When Si substituting for P in Nb2AsP [Imm2] (1 in 9) is calculated with GGA-PBE, the unit-cell edge length a is 3.400 Å, the b-axis lattice constant is 3.432 Å, the unit-cell parameter c is 11.59 Å, the average bond length at the dopant site (6 nearest neighbors) is 2.599 Å and the lattice volume change on a per-atom basis is 0.332 %. When Al substituting for Cd (next to 1 S and 3 Se) in Cd2SSe [R3m] (under -3% of biaxial strain in the (0001) plane ({111} on the underlying cubic axes), 1 in 14) is calculated with GGA-PBEsol, the unit-cell edge length a is 4.086 Å, the unit-cell parameter c is 21.10 Å, the average bond length at the dopant site (4 nearest neighbors) is 2.369 Å and the lattice volume change on a per-atom basis is -0.164 %. Experiment gives BaO3Ti (Amm2) a = 3.984, b = 5.674, c = 5.692 Å (diffraction, on the paper's own axes). We ran GGA-PBE on orthorhombic perovskite BaO₃Ti (at a (001) biaxial strain of +0.5%) and found that its unit-cell edge length a is 4.002 Å, its b-axis lattice constant is 5.837 Å and its unit-cell parameter c is 5.845 Å. We ran GGA-PBEsol on gallium at the zinc position (GaZn) (site 2 of 2) in MgCdZn₂O₄ (magnesium cadmium zinc oxide) [Pm, monoclinic] (1/8 substitution) and found that its unit-cell edge length a is 5.362 Å, its b-axis lattice constant is 3.303 Å, its unit-cell parameter c is 5.806 Å, its average bond length at the dopant site (4 nearest neighbors) is 1.891 Å and its lattice volume change on a per-atom basis is 0.571 %. We ran rev-vdW-DF2 on niobium at the molybdenum position (NbMo) (next to 6 Se) in MoSe₃TeW [P3m1, trigonal] (1/6 substitution) and found that its unit-cell edge length a is 3.375 Å, its unit-cell parameter c is 26.42 Å, its average bond length at the dopant site (6 nearest neighbors) is 2.589 Å and its lattice volume change on a per-atom basis is 0.218 %. When silicon at the gallium position (SiGa) in InGaAlP₃ (indium gallium aluminum phosphide) [P3m1, trigonal] (1/4 substitution) is calculated with GGA-PBE, the unit-cell edge length a is 4.006 Å, the unit-cell parameter c is 9.715 Å, the average bond length at the dopant site (4 nearest neighbors) is 2.327 Å and the lattice volume change on a per-atom basis is -0.590 %. When NaCoF₄ (sodium cobalt fluoride) [Cmmm, orthorhombic] is calculated with GGA-PBEsol, the unit-cell edge length a is 6.890 Å, the b-axis lattice constant is 7.138 Å, the unit-cell parameter c is 3.123 Å, the ρ is 3.414 g/cm³, the average distance from each atom to its closest neighbor is 1.952 Å and the shortest interatomic contact is 1.816 Å. As measured, O2Si (C2221) has a = 5.034, b = 8.755, c = 8.212 Å (diffraction, on the paper's own axes) and a density of 2.26 g/cm³ (α-tridymite, natural mineral). When orthorhombic tridymite (O₂Si) [C222₁, orthorhombic] is calculated with GGA-PBE, the unit-cell edge length a is 5.033 Å, the b-axis lattice constant is 8.904 Å, the unit-cell parameter c is 8.413 Å, the ρ is 2.117 g/cm³, the average distance from each atom to its closest neighbor is 1.631 Å and the shortest interatomic contact is 1.625 Å. When SZn (F-43m) is measured, a = 5.409 Å (sphalerite (zinc blende)) and the density is 4.079 g/cm³ (sphalerite). We ran GGA-PBEsol on zinc-blende SZn and found that its unit-cell edge length a is 5.357 Å, its ρ is 4.211 g/cm³, its average distance from each atom to its closest neighbor is 2.320 Å and its average distance from Zn to its 4 nearest neighbors is 2.320 Å. When barium at the potassium position (BaK) (10-fold site) in K₄HgP₂ (potassium mercury phosphide) [R3̄m, rhombohedral] (1/16 substitution) is calculated with r²SCAN, the unit-cell edge length a is 5.653 Å, the average bond length at the dopant site (10 nearest neighbors) is 3.681 Å and the lattice volume change on a per-atom basis is -0.143 %. We ran GGA-PBEsol on CoNi4Si10 [Immm] and found that its unit-cell edge length a is 3.797 Å, its b-axis lattice constant is 5.352 Å and its unit-cell parameter c is 18.96 Å. When the W-Mo compound W₅Mo [Cmmm, orthorhombic] is calculated with r²SCAN, the unit-cell edge length a is 3.169 Å, the b-axis lattice constant is 4.487 Å, the unit-cell parameter c is 13.44 Å, the ρ is 17.64 g/cm³, the average distance from each atom to its closest neighbor is 2.743 Å and the shortest interatomic contact is 2.740 Å. When ordered MgS₀.₅Se₀.₅ [C2/m, monoclinic] (biaxial ε∥ = -2.4% in (112̄0) ∥ {110}_cubic) is calculated with GGA-PBEsol, the unit-cell edge length a is 6.354 Å, the b-axis lattice constant is 3.815 Å and the unit-cell parameter c is 6.357 Å. We ran GGA-PBE on AsGa₃In₃P₅ [Cm, monoclinic] and found that its unit-cell edge length a is 13.53 Å, its b-axis lattice constant is 4.068 Å, its unit-cell parameter c is 11.57 Å and its conventional unit cell angle β is 115.3 deg. In the lab, HgS (F-43m) shows a = 5.852 Å (sphalerite, 298 K) and a density of 7730 kg/m³ (β, 298 K). We ran GGA-PBEsol on metacinnabar (HgS) and found that its unit-cell edge length a is 5.885 Å, its ρ is 7.582 g/cm³, its average distance from each atom to its closest neighbor is 2.548 Å and its shortest interatomic contact is 2.548 Å. When the Lu-Ir-Ag-Bi compound Lu₂IrAgBi₂ [R3m, rhombohedral] is calculated with GGA-PBEsol, the unit-cell edge length a is 4.683 Å and the unit-cell parameter c is 22.87 Å.